Relaxed structures from a DFT study of Mn on Mg's site in MgAl2O4 (Fd-3m)

They can include metastable forms and reference structures, such as a clean host or a free molecule. Learned potentials proposed many of the starting structures, and made any amorphous part.

A periodic cell (Al24Mg11MnO48, charge +1, net moment 4 μB), relaxed in HSE06:
84
Lattice="-8.0847 -4.0424 4.0424 -4.0424 4.0424 8.0847 -4.0424 8.0847 -4.0424" pbc="T T T"
Al -4.036 6.045 -2.023
O -5.924 6.199 -1.924
O -9.995 4.034 -0.11
O -4.132 6.204 -0.135
O -5.944 7.988 -0.113
Al -2.058 1.999 -0.009
Al -8.046 4.064 -0.007
Al -6.048 6.079 -0.004
O -3.941 1.9 0.105
O -6.156 4.168 0.1
O -7.956 5.965 0.109
Mg -7.082 1.006 1.009
Mn -11.116 5.065 1.006
Mg -7.076 9.1 1.017
O -3.94 0.106 1.906
O -10.217 1.923 1.905
O -2.141 1.908 1.9
O -7.958 4.156 1.902
O -6.156 5.956 1.904
Al -2.054 0.013 2.021
Al -4.053 2.016 2.015
Al -6.049 4.037 2.016
Al -8.044 6.053 2.024
O -8.188 -0.14 2.147
O -5.958 2.125 2.127
O -4.15 3.924 2.119
O -12.232 4.034 2.128
O -9.989 6.078 2.134
O -8.209 7.953 2.125
Mg -5.053 -1.018 3.021
Mg -9.086 3.045 3.036
Mg -5.046 7.07 3.032
O -8.197 -2.021 3.926
O -9.975 -0.14 3.934
O -4.156 2.121 3.925
O -5.951 3.927 3.924
O -8.193 6.169 3.93
O -9.997 7.954 3.913
Al -8.084 0.02 4.039
Al -6.062 2.02 4.034
Al -4.042 4.03 4.026
Al -8.082 8.074 4.04
O -7.973 1.906 4.149
Al -12.129 4.064 4.076
Al -10.099 6.053 4.078
O -6.184 0.083 4.158
O -10.221 4.156 4.164
O -12.013 5.965 4.167
O -6.171 8.192 4.154
O -7.965 10.008 4.158
Mg -11.113 1.006 5.041
Mg -11.105 9.1 5.046
Mg -7.072 5.039 5.05
O -7.965 0.083 5.939
O -6.176 1.905 5.946
O -3.928 4.143 5.938
O -12.023 4.168 5.967
O -10.219 5.956 5.966
O -7.968 8.192 5.951
Al -6.063 0.021 6.06
Al -8.089 2.02 6.061
Al -10.107 4.038 6.073
Al -12.126 6.078 6.075
Al -6.059 8.07 6.064
O -9.996 2.125 6.165
O -8.199 3.927 6.172
O -14.047 6.199 6.198
O -5.95 6.162 6.173
O -12.235 7.987 6.178
Mg -9.102 -1.018 7.07
Mg -5.058 3.035 7.064
Mg -9.09 7.071 7.076
O -8.197 2.121 7.966
O -10.004 3.924 7.972
O -12.257 6.204 7.991
Al -10.107 2.016 8.07
Al -8.096 4.03 8.08
Al -14.145 6.044 8.086
O -10.216 0.106 8.183
O -12.018 1.9 8.182
O -6.184 4.143 8.195
O -10.223 1.908 9.981
Al -10.101 0.013 10.069
Al -12.132 1.998 10.064

A periodic cell (Al24Mg11MnO48, net moment 5 μB), relaxed in HSE06 with forces of up to 0.13 eV/Å left:
84
Lattice="-8.0847 -4.0424 4.0424 -4.0424 4.0424 8.0847 -4.0424 8.0847 -4.0424" pbc="T T T"
Al -4.047 6.055 -2.018
O -5.962 6.165 -1.908
O -9.967 3.905 -0.141
O -4.156 6.164 -0.103
O -5.961 7.968 -0.104
Al -2.03 2.024 -0.007
Al -8.074 4.035 -0.008
Al -6.064 6.06 0
O -3.933 1.91 0.107
O -6.173 4.149 0.109
O -7.972 5.948 0.111
Mg -7.066 1.009 1.005
Mn -11.115 5.05 1.007
Mg -7.075 9.097 1.005
O -3.935 0.106 1.911
O -10.218 1.909 1.904
O -2.133 1.908 1.908
O -7.971 4.152 1.907
O -6.173 5.95 1.911
Al -2.031 -0.007 2.025
Al -4.042 2.019 2.019
Al -6.062 4.04 2.02
Al -8.076 6.067 2.024
Al -10.098 8.093 2.024
O -8.197 -0.103 2.119
O -5.95 2.131 2.13
O -4.152 3.928 2.131
O -8.185 7.982 2.132
O -12.264 3.905 2.156
O -9.968 6.198 2.154
Mg -5.056 -1.018 3.036
Mg -9.099 3.034 3.023
Mg -5.053 7.074 3.029
O -8.22 -1.886 3.902
O -10.003 -0.103 3.926
O -4.153 2.132 3.927
O -5.95 3.93 3.929
O -8.185 6.176 3.937
O -9.991 7.982 3.937
Al -8.089 0.009 4.034
Al -6.063 2.022 4.039
Al -12.13 4.035 4.048
Al -4.04 4.04 4.038
Al -10.098 6.067 4.047
Al -8.083 8.084 4.039
O -7.974 1.913 4.148
O -6.173 8.197 4.149
O -6.174 0.113 4.151
O -10.215 4.152 4.151
O -12.011 5.948 4.151
O -7.969 9.994 4.153
Mg -7.073 5.047 5.05
Mg -11.118 9.097 5.047
Mg -11.117 1.009 5.057
O -7.971 0.113 5.949
O -12.013 4.149 5.95
O -3.929 4.152 5.947
O -10.212 5.95 5.949
O -7.973 8.197 5.95
O -6.171 1.913 5.951
Al -8.083 2.022 6.06
Al -10.103 4.04 6.06
Al -12.123 6.06 6.059
Al -6.063 8.085 6.059
O -9.992 2.131 6.172
O -8.194 3.93 6.173
O -14.03 6.165 6.161
O -5.959 6.176 6.163
O -12.227 7.968 6.162
Mg -9.087 -1.018 7.066
Mg -5.046 3.035 7.077
Mg -9.094 7.074 7.07
O -8.196 2.132 7.969
O -9.992 3.928 7.97
O -12.226 6.164 7.966
Al -10.104 2.019 8.08
Al -8.084 4.04 8.083
Al -14.14 6.055 8.075
O -10.212 0.106 8.188
O -12.015 1.91 8.189
O -6.175 4.151 8.194
O -10.215 1.907 9.99
Al -10.098 -0.007 10.092
Al -12.13 2.024 10.093

A periodic cell (Al24Mg11MnO48, charge -1, net moment 4 μB), relaxed in HSE06 with forces of up to 0.11 eV/Å left:
84
Lattice="-8.0847 -4.0424 4.0424 -4.0424 4.0424 8.0847 -4.0424 8.0847 -4.0424" pbc="T T T"
Al -4.054 6.039 -2.007
Al -6.078 8.073 -2.012
O -5.981 6.147 -1.899
O -9.977 3.914 -0.145
O -4.163 6.146 -0.079
O -5.97 7.962 -0.094
Al -2.021 2.019 -0.009
Al -8.112 4.047 0.004
Al -6.067 6.054 0.002
O -3.946 1.898 0.09
O -6.183 4.147 0.117
O -7.965 5.954 0.121
Mg -7.061 1.004 0.994
Mg -7.07 9.112 1
Mn -11.292 5.229 1.199
O -3.954 0.081 1.905
O -10.222 1.9 1.914
O -2.208 1.896 1.901
O -7.964 4.157 1.917
O -6.17 5.952 1.918
Al -4.062 2.004 2.007
Al -6.066 4.039 2.017
Al -8.062 6.077 2.033
Al -10.094 8.101 2.027
O -8.196 -0.096 2.099
O -5.956 2.127 2.122
O -4.162 3.921 2.118
O -8.169 8.004 2.139
O -12.288 3.834 2.181
O -9.899 6.226 2.177
Mg -5.074 -1.045 3.043
Mg -9.113 3.048 3.008
Mg -5.057 7.076 3.037
O -8.228 -1.876 3.818
O -10.001 -0.106 3.922
O -4.163 2.123 3.916
O -5.94 3.93 3.919
O -9.986 7.993 3.947
Al -8.083 0.004 4.03
Al -6.062 2.026 4.036
Al -4.01 4.023 4.019
O -8.172 6.186 3.956
Al -8.077 8.09 4.041
O -6.171 0.117 4.147
O -7.967 1.932 4.124
Al -12.137 4.035 4.055
Al -10.1 6.074 4.052
O -10.215 4.153 4.157
O -12.006 5.942 4.227
O -6.172 8.206 4.152
O -7.976 9.987 4.163
Mg -7.065 5.04 5.043
Mg -11.133 9.093 5.043
Mg -11.107 0.998 5.066
O -7.96 0.189 5.939
O -6.148 1.934 5.944
O -3.921 4.141 5.915
Al -8.07 2.042 6.044
O -12.008 4.135 5.967
O -10.199 5.943 5.965
O -7.972 8.192 5.956
Al -10.104 4.04 6.063
Al -12.123 6.06 6.085
O -5.965 6.179 6.143
Al -14.134 8.071 6.057
O -9.985 2.138 6.16
O -8.19 3.934 6.166
O -14.031 6.158 6.171
O -12.22 7.969 6.172
Mg -8.984 -1.12 6.962
Mg -5.018 3.05 7.084
Mg -9.1 7.082 7.075
O -8.186 2.139 7.958
O -9.99 3.916 7.964
O -12.226 6.165 7.98
Al -10.087 1.988 8.061
Al -8.086 4.036 8.081
Al -14.152 6.091 8.087
O -10.176 0.07 8.152
O -12.003 1.896 8.164
O -6.177 4.147 8.191
O -10.204 1.898 9.958
Al -12.122 2.017 10.064
Al -14.142 4.042 10.095

A periodic cell (Al24Mg11MnO48, charge +5), relaxed in HSE06:
84
Lattice="-8.0847 -4.0424 4.0424 -4.0424 4.0424 8.0847 -4.0424 8.0847 -4.0424" pbc="T T T"
Al -4.029 5.846 -2.032
O -5.874 6.214 -1.962
O -4.089 6.244 -0.199
O -5.883 8.007 -0.182
Al -2.19 1.98 0.018
Al -7.917 4.067 -0.002
Al -6.007 6.089 -0.043
O -3.989 1.876 0.135
O -10.201 4.123 0.087
O -6.106 4.191 0.08
O -7.948 5.967 0.088
Mg -7.099 1.005 1.037
Mn -11.116 5.041 1.011
Mg -7.084 9.097 0.989
O -4.001 0.1 1.916
O -10.222 1.844 1.906
O -2.127 1.868 1.891
O -12.04 4.124 1.929
O -7.976 4.199 1.864
O -10.201 5.969 1.926
O -6.099 5.974 1.852
Al -2.197 -0.008 2.007
Al -4.097 2.016 2.031
Al -6.01 4.047 2.007
Al -7.911 6.065 1.984
O -5.986 2.156 2.123
O -4.133 3.916 2.087
O -8.262 7.909 2.085
O -8.165 -0.204 2.197
Mg -5.105 -1.012 3.034
Mg -9.117 3.08 3.011
Mg -5.018 7.027 3.027
O -8.281 6.115 3.847
O -4.164 2.131 3.922
O -5.938 3.983 3.897
O -10.043 7.909 3.865
O -9.931 -0.204 3.963
Al -8.084 0.187 4.044
Al -6.068 2.098 4.019
Al -4.039 4.021 3.977
Al -8.113 8 4.015
O -7.991 -2.123 4.138
O -7.985 1.997 4.143
O -6.206 0.131 4.167
Al -12.13 4.067 4.21
O -10.264 4.199 4.152
O -12.04 5.967 4.18
Al -10.144 6.065 4.217
O -6.184 8.064 4.164
O -7.966 9.928 4.162
Mg -11.091 1.005 5.029
Mg -7.08 5.042 5.048
Mg -11.138 9.097 5.044
O -7.961 0.131 5.922
O -6.19 1.999 5.938
O -3.905 4.147 5.949
O -7.964 8.064 5.944
Al -6.083 0.195 6.045
O -12.048 4.191 6.022
O -10.276 5.974 6.029
Al -8.108 2.098 6.06
O -10.005 2.156 6.141
Al -10.121 4.047 6.118
Al -12.171 6.089 6.121
Al -6.038 7.985 6.09
O -8.231 3.983 6.19
O -12.31 8.007 6.245
O -5.877 6.09 6.25
O -14.091 6.214 6.254
Mg -9.094 -1.012 7.023
Mg -5.043 3.046 7.085
Mg -9.101 7.027 7.11
Al -10.097 2.016 8.031
O -8.206 2.131 7.964
O -10.04 3.916 7.994
O -12.327 6.244 8.039
O -10.212 0.1 8.127
O -11.993 1.876 8.139
Al -8.15 4.021 8.089
Al -14.16 5.846 8.099
O -6.178 4.147 8.223
Al -10.121 -0.008 9.931
Al -12.11 1.981 9.937
O -10.237 1.868 10

A periodic cell (Al24Mg11MnO48, charge +5, net moment 4 μB), relaxed in HSE06 with forces of up to 0.11 eV/Å left:
84
Lattice="-8.0847 -4.0424 4.0424 -4.0424 4.0424 8.0847 -4.0424 8.0847 -4.0424" pbc="T T T"
Al -4.018 5.928 -2.046
O -5.879 6.216 -1.957
O -4.102 6.236 -0.181
O -5.897 8.008 -0.176
Al -2.117 2.005 0.036
O -10.136 4.077 0.031
Al -8 4.073 -0.014
Al -6.028 6.094 -0.042
O -3.982 1.889 0.133
O -6.133 4.174 0.066
O -7.94 5.964 0.089
Mg -7.16 1.008 1.035
Mn -11.121 5.058 1.005
Mg -7.06 9.084 1.012
O -3.984 0.079 1.891
O -10.208 1.854 1.908
O -2.176 1.908 1.914
Al -6.114 4.031 1.921
O -7.973 4.174 1.871
O -6.12 5.953 1.863
Al -2.115 0.001 2.006
Al -4.091 1.953 2.04
O -12.094 4.086 1.983
O -10.156 6.057 1.976
Al -7.974 6.068 1.976
O -5.981 2.128 2.105
O -8.242 7.921 2.085
O -8.177 -0.18 2.204
O -4.203 3.939 2.189
Mg -9.114 3.062 2.997
Mg -5 7.029 3.024
Mg -5.072 -1.015 3.058
O -5.887 3.959 3.839
O -8.254 6.131 3.849
O -4.157 2.121 3.93
O -10.025 7.935 3.864
O -9.971 -0.152 3.99
Al -6.047 1.999 4.011
Al -8.092 8.03 4.012
O -8.071 -2.039 4.085
Al -8.091 0.114 4.07
Al -3.954 3.996 4.109
Al -12.125 4.079 4.121
O -10.233 4.186 4.135
Al -10.142 6.081 4.096
O -6.203 0.129 4.16
O -7.976 1.986 4.157
O -12.028 5.968 4.169
O -6.162 8.096 4.158
O -7.958 9.934 4.154
Mg -11.139 1.052 5.029
Mg -7.078 5.128 5.053
Mg -11.106 9.084 5.06
O -7.985 0.178 5.947
O -6.154 1.98 5.924
O -7.958 8.11 5.94
Al -6.07 0.113 6.043
Al -10.09 4.14 5.993
O -3.911 4.137 5.975
O -12.012 4.182 5.976
O -10.242 5.989 5.965
Al -8.025 2.09 6.077
Al -12.159 6.087 6.089
Al -6.052 8.027 6.081
O -10.015 2.22 6.247
O -8.191 3.977 6.163
O -14.071 6.204 6.244
O -12.29 8.004 6.228
O -5.894 6.126 6.25
Mg -9.077 -1.022 7.04
Mg -5.028 3.025 7.109
Mg -9.094 7.051 7.075
O -10.022 3.863 7.909
O -8.181 2.136 7.971
O -12.297 6.227 8.012
Al -8.045 4.018 8.066
Al -14.156 5.914 8.101
O -10.18 0.074 8.194
O -11.976 1.864 8.196
Al -10.058 1.936 8.166
O -6.17 4.159 8.212
O -10.212 1.884 10.023
Al -12.105 1.989 10.047
Al -10.111 -0.013 10.071

A periodic cell (Al24Mg11MnO48, charge +5), relaxed in DD-RSH-CAM with forces of up to 0.13 eV/Å left:
84
Lattice="-8.0847 -4.0424 4.0424 -4.0424 4.0424 8.0847 -4.0424 8.0847 -4.0424" pbc="T T T"
Al -4.029 5.829 -2.032
O -5.867 6.222 -1.96
O -4.09 6.25 -0.207
O -5.873 8.005 -0.192
Al -2.203 1.979 0.02
Al -7.903 4.068 -0.002
Al -5.999 6.091 -0.048
O -3.99 1.875 0.136
O -10.223 4.147 0.116
O -6.105 4.194 0.083
O -7.936 5.963 0.093
Mg -7.095 1.007 1.038
Mn -11.12 5.044 1.012
Mg -7.086 9.1 0.988
O -6.097 5.971 1.847
O -4.002 0.101 1.914
O -10.229 1.832 1.9
O -2.135 1.865 1.887
O -12.017 4.149 1.908
O -7.965 4.205 1.858
O -10.226 5.948 1.904
Al -2.211 -0.007 2.006
Al -4.097 2.017 2.029
Al -6.009 4.045 2.007
Al -7.895 6.065 1.982
O -5.978 2.16 2.127
O -4.138 3.911 2.093
O -8.269 7.899 2.086
O -8.167 -0.211 2.203
Mg -5.105 -1.014 3.035
Mg -9.116 3.081 3.01
Mg -5.018 7.026 3.025
O -8.288 6.116 3.841
O -4.168 2.139 3.914
O -5.932 3.975 3.892
O -10.041 7.899 3.857
O -9.923 -0.211 3.96
Al -8.083 0.2 4.043
Al -6.067 2.098 4.019
Al -4.038 4.023 3.976
Al -8.116 7.992 4.011
O -7.983 1.996 4.144
O -7.975 -2.148 4.154
O -6.211 0.14 4.171
Al -12.129 4.069 4.226
O -10.269 4.203 4.161
O -12.036 5.963 4.191
Al -10.146 6.064 4.234
O -6.186 8.062 4.167
O -7.963 9.912 4.167
Mg -11.089 1.006 5.034
Mg -7.08 5.035 5.048
Mg -11.142 9.1 5.04
O -7.954 0.141 5.914
O -6.191 1.998 5.937
O -3.9 4.153 5.94
O -7.961 8.062 5.941
Al -6.081 0.208 6.044
O -12.046 4.194 6.023
O -10.28 5.973 6.032
Al -8.109 2.098 6.06
O -9.999 2.162 6.149
Al -10.122 4.048 6.12
Al -12.174 6.092 6.128
Al -6.035 7.978 6.092
O -8.237 3.975 6.196
O -5.871 6.092 6.257
O -14.087 6.224 6.262
O -12.32 8.006 6.254
Mg -9.091 -1.011 7.022
Mg -5.043 3.048 7.086
Mg -9.102 7.027 7.111
Al -10.1 2.017 8.032
O -8.215 2.14 7.957
O -10.035 3.913 7.989
O -12.336 6.25 8.036
O -10.213 0.101 8.125
O -11.994 1.874 8.138
Al -8.152 4.025 8.09
Al -14.162 5.829 8.1
O -6.188 4.152 8.228
Al -10.121 -0.005 9.916
Al -12.108 1.98 9.925
O -10.241 1.865 9.99

A periodic cell (Al24Mg11MnO48, charge +5), relaxed in DD-RSH-CAM with forces of up to 0.12 eV/Å left:
84
Lattice="-8.0847 -4.0424 4.0424 -4.0424 4.0424 8.0847 -4.0424 8.0847 -4.0424" pbc="T T T"
Al -4.041 5.897 -2.053
O -5.9 6.202 -1.961
O -4.111 6.237 -0.209
O -5.893 7.996 -0.186
Al -2.174 1.988 0.023
O -10.135 4.027 -0.002
Al -7.962 4.065 0.019
Al -6.005 6.08 -0.046
O -3.986 1.884 0.132
O -6.129 4.183 0.106
O -7.914 5.965 0.119
Mn -11.229 4.907 0.895
Mg -7.081 0.999 1.036
Mg -7.068 9.083 0.992
O -3.978 0.104 1.903
O -10.226 1.837 1.901
O -2.148 1.883 1.896
O -7.976 4.21 1.886
O -10.193 5.849 1.944
O -6.089 5.972 1.874
Al -2.154 -0.005 1.995
Al -4.067 2.029 2.029
O -12.128 4.016 1.964
Al -6.006 4.053 2.01
Al -7.89 6.073 1.999
O -5.958 2.161 2.134
O -4.121 3.935 2.125
O -8.273 7.912 2.085
O -8.172 -0.204 2.193
Mg -9.114 3.055 3.01
Mg -4.997 7.046 3.04
Mg -4.975 -0.9 3.169
O -8.29 6.142 3.843
O -4.154 2.145 3.933
O -5.924 3.984 3.907
O -10.043 7.923 3.853
O -9.934 -0.202 3.95
Al -6.065 2.098 4.011
Al -4.041 4.026 4.012
Al -8.106 8.018 4.023
O -8.048 -2.047 4.064
Al -8.069 0.121 4.059
O -7.967 1.96 4.131
O -10.255 4.221 4.128
O -7.967 9.926 4.142
O -6.187 0.15 4.211
Al -12.129 4.073 4.151
O -12.039 5.974 4.192
Al -10.156 6.086 4.201
O -6.185 8.086 4.164
Mg -11.122 0.987 4.971
Mg -7.103 5.048 5.036
Mg -11.162 9.098 5.043
O -7.939 0.139 5.938
O -6.198 2.031 5.936
O -7.972 8.102 5.938
Al -8.092 2.101 6.013
O -10 2.153 6.046
O -12.02 4.176 5.982
O -3.891 4.165 5.961
O -10.265 5.974 6.01
Al -6.067 0.26 6.073
Al -10.117 4.072 6.065
Al -12.156 6.071 6.119
Al -6.053 8.013 6.09
O -8.244 3.967 6.177
O -5.921 6.109 6.234
O -14.072 6.172 6.24
O -12.319 7.996 6.248
Mg -9.093 -1.007 7.037
Mg -5.057 3.05 7.084
Mg -9.105 7.049 7.105
Al -10.11 2.001 7.817
O -8.256 2.127 7.943
O -10.041 3.87 7.971
O -12.311 6.223 8.024
Al -8.144 4.027 8.083
Al -14.155 5.873 8.108
O -10.188 0.164 8.198
O -11.929 1.906 8.21
O -6.199 4.155 8.21
Al -10.119 -0.101 9.996
Al -12.197 1.992 10.006
O -10.258 1.874 10.304

A periodic cell (Al24Mg11MnO48, charge +3, net moment 2 μB), relaxed in DD-RSH-CAM:
84
Lattice="-8.0847 -4.0424 4.0424 -4.0424 4.0424 8.0847 -4.0424 8.0847 -4.0424" pbc="T T T"
Al -4.017 5.929 -2.039
O -5.879 6.218 -1.948
O -4.104 6.233 -0.182
O -5.884 8.002 -0.174
Al -2.118 1.987 0.022
O -10.134 4.065 0.043
Al -7.976 4.071 0.01
Al -6.018 6.086 -0.033
O -3.951 1.891 0.125
O -6.133 4.184 0.091
O -7.939 5.966 0.094
Mg -7.087 1.009 1.032
Mn -11.114 5.049 1.008
Mg -7.074 9.097 0.997
O -3.959 0.107 1.91
O -10.213 1.851 1.91
O -2.14 1.887 1.898
O -7.952 4.185 1.882
O -6.128 5.97 1.868
Al -2.125 0.009 2
Al -4.066 2.023 2.027
Al -6.025 4.046 2.013
O -12.08 4.067 1.989
O -10.141 6.034 1.98
Al -7.972 6.056 1.986
O -5.959 2.152 2.127
O -4.142 3.928 2.109
O -8.249 7.915 2.097
O -8.168 -0.185 2.189
Mg -5.079 -1.007 3.029
Mg -9.102 3.064 3.021
Mg -5.024 7.045 3.028
O -4.156 2.137 3.921
O -5.938 3.957 3.908
O -8.258 6.137 3.865
O -10.025 7.915 3.874
O -9.933 -0.185 3.954
Al -6.057 2.066 4.026
Al -4.038 4.032 4.006
Al -8.101 8.027 4.021
O -8.048 -2.064 4.074
Al -8.068 0.116 4.054
O -7.974 1.956 4.148
Al -12.112 4.071 4.146
O -6.19 0.14 4.16
O -10.24 4.185 4.171
O -12.028 5.966 4.184
Al -10.137 6.056 4.152
O -6.177 8.118 4.163
O -7.965 9.936 4.158
Mg -11.091 1.009 5.035
Mg -11.125 9.097 5.048
Mg -7.072 5.047 5.05
O -7.963 0.139 5.932
O -6.18 1.954 5.942
O -3.911 4.151 5.938
O -7.96 8.118 5.945
Al -6.083 0.119 6.04
O -12.032 4.184 5.989
O -10.254 5.97 5.995
Al -8.096 2.066 6.065
Al -10.11 4.046 6.097
Al -12.155 6.085 6.104
Al -6.038 8.016 6.084
O -9.996 2.152 6.163
O -8.215 3.957 6.185
O -5.887 6.122 6.235
O -14.071 6.218 6.244
O -12.297 8.001 6.238
Mg -9.094 -1.007 7.044
Mg -5.044 3.04 7.079
Mg -9.094 7.045 7.099
O -8.201 2.138 7.966
O -10.013 3.927 7.98
O -12.304 6.233 8.018
Al -10.096 2.023 8.056
Al -8.116 4.032 8.085
Al -14.162 5.93 8.106
O -10.212 0.107 8.163
O -11.997 1.891 8.171
O -6.184 4.152 8.211
Al -10.123 0.009 9.997
O -10.224 1.887 9.982
Al -12.101 1.987 10.005

A periodic cell (Al24Mg11MnO48, charge +2, net moment 3 μB), relaxed in DD-RSH-CAM with forces of up to 0.22 eV/Å left:
84
Lattice="-8.0847 -4.0424 4.0424 -4.0424 4.0424 8.0847 -4.0424 8.0847 -4.0424" pbc="T T T"
Al -4.021 5.989 -2.04
O -5.908 6.201 -1.93
O -4.119 6.229 -0.164
O -5.891 7.997 -0.167
Al -2.092 1.986 0.012
O -10.159 3.979 -0.033
Al -7.998 4.066 0.009
Al -6.037 6.081 -0.023
O -3.943 1.897 0.115
O -6.149 4.176 0.098
O -7.961 5.961 0.095
Mg -7.089 1.008 1.025
Mn -11.104 5.04 1.02
Mg -7.068 9.098 0.995
O -3.944 0.108 1.903
O -10.204 1.879 1.918
O -2.137 1.888 1.892
O -7.975 4.179 1.886
O -6.159 5.965 1.876
Al -10.083 -0.039 2.04
Al -2.081 0.001 1.99
Al -4.062 2.02 2.02
O -12.157 3.978 1.963
Al -6.042 4.049 2.018
Al -8.04 6.075 2.006
O -5.961 2.146 2.126
O -4.148 3.93 2.112
O -10.038 6.174 2.082
O -8.2 7.953 2.124
O -8.169 -0.177 2.186
Mg -5.072 -1.005 3.017
Mg -9.086 3.049 3.036
Mg -5.043 7.055 3.025
O -4.155 2.135 3.915
O -5.943 3.944 3.912
O -8.218 6.161 3.905
O -9.998 7.953 3.923
O -8.083 -2.05 4.04
O -9.937 -0.177 3.953
Al -6.055 2.042 4.037
Al -4.042 4.032 4.012
Al -8.085 8.052 4.037
Al -8.061 0.078 4.061
Al -12.113 4.066 4.125
O -10.237 4.179 4.147
Al -10.117 6.075 4.083
O -6.182 0.125 4.154
O -7.967 1.932 4.156
O -12.028 5.961 4.161
O -6.159 8.155 4.176
O -7.963 9.947 4.159
Mg -11.098 1.008 5.033
Mg -7.068 5.048 5.055
Mg -11.127 9.098 5.054
O -7.968 0.125 5.94
O -6.177 1.92 5.946
O -3.93 4.145 5.928
O -12.024 4.177 5.973
O -10.247 5.966 5.964
O -7.947 8.155 5.963
Al -6.062 0.04 6.06
Al -8.085 2.042 6.067
Al -10.105 4.049 6.08
Al -12.145 6.081 6.085
O -9.996 2.146 6.162
O -8.211 3.944 6.179
O -5.9 6.136 6.223
O -14.052 6.201 6.215
O -12.29 7.997 6.231
Mg -9.106 -1.005 7.05
Mg -5.045 3.024 7.077
Mg -9.097 7.055 7.08
O -8.208 2.134 7.967
O -10.011 3.93 7.975
O -12.287 6.229 8.004
Al -10.103 2.02 8.06
Al -8.111 4.032 8.08
Al -14.163 5.989 8.102
O -10.219 0.108 8.179
O -12.008 1.897 8.179
O -6.194 4.144 8.192
Al -10.133 0.002 10.041
O -10.23 1.889 9.985
Al -12.111 1.986 10.031

A periodic cell (Al24Mg11MnO48, charge +1, net moment 4 μB), relaxed in DD-RSH-CAM:
84
Lattice="-8.0847 -4.0424 4.0424 -4.0424 4.0424 8.0847 -4.0424 8.0847 -4.0424" pbc="T T T"
Al -4.035 6.04 -2.025
O -5.92 6.202 -1.921
O -9.995 4.029 -0.111
O -4.138 6.205 -0.141
O -5.939 7.982 -0.119
Al -2.056 1.999 -0.007
Al -8.049 4.064 -0.005
Al -6.05 6.077 -0.004
O -3.936 1.899 0.109
O -6.161 4.169 0.103
O -7.955 5.96 0.11
Mg -7.081 1.006 1.01
Mn -11.118 5.064 1.005
Mg -7.075 9.098 1.015
O -3.934 0.111 1.902
O -10.219 1.918 1.903
O -2.142 1.906 1.898
O -7.957 4.158 1.9
O -6.161 5.953 1.9
Al -2.051 0.014 2.019
Al -4.051 2.018 2.016
Al -6.051 4.038 2.017
Al -8.046 6.052 2.021
O -5.953 2.129 2.131
O -4.155 3.923 2.124
O -12.234 4.03 2.127
O -9.988 6.082 2.135
O -8.214 7.95 2.129
O -8.192 -0.142 2.154
Mg -5.049 -1.014 3.018
Mg -9.084 3.041 3.038
Mg -5.046 7.069 3.031
O -8.196 -2.018 3.927
O -9.969 -0.142 3.93
O -4.159 2.126 3.923
O -5.948 3.924 3.921
O -8.199 6.171 3.924
O -9.994 7.95 3.908
Al -8.081 0.024 4.041
Al -6.061 2.023 4.034
Al -4.043 4.033 4.028
Al -8.082 8.071 4.04
Al -12.128 4.064 4.074
Al -10.101 6.052 4.076
O -6.185 0.087 4.159
O -7.968 1.902 4.154
O -10.223 4.158 4.166
O -12.012 5.96 4.168
O -6.175 8.193 4.157
O -7.964 10.002 4.158
Mg -11.112 1.006 5.041
Mg -11.107 9.098 5.047
Mg -7.072 5.042 5.05
O -7.963 0.087 5.938
O -6.18 1.901 5.943
O -3.926 4.147 5.937
O -7.965 8.193 5.948
O -12.019 4.169 5.961
O -10.222 5.953 5.961
Al -6.064 0.022 6.059
Al -8.088 2.023 6.062
Al -10.106 4.038 6.071
Al -12.126 6.077 6.072
Al -6.059 8.068 6.063
O -9.992 2.129 6.17
O -8.202 3.924 6.175
O -14.044 6.202 6.203
O -5.944 6.166 6.179
O -12.242 7.982 6.183
Mg -9.105 -1.014 7.074
Mg -5.06 3.032 7.062
Mg -9.092 7.069 7.076
O -8.2 2.126 7.964
O -9.999 3.923 7.968
O -12.263 6.205 7.984
Al -10.106 2.018 8.072
Al -8.094 4.033 8.079
Al -14.148 6.04 8.087
O -10.221 0.111 8.189
O -12.014 1.899 8.187
O -6.186 4.147 8.196
O -10.225 1.906 9.98
Al -10.104 0.014 10.071
Al -12.129 1.998 10.067
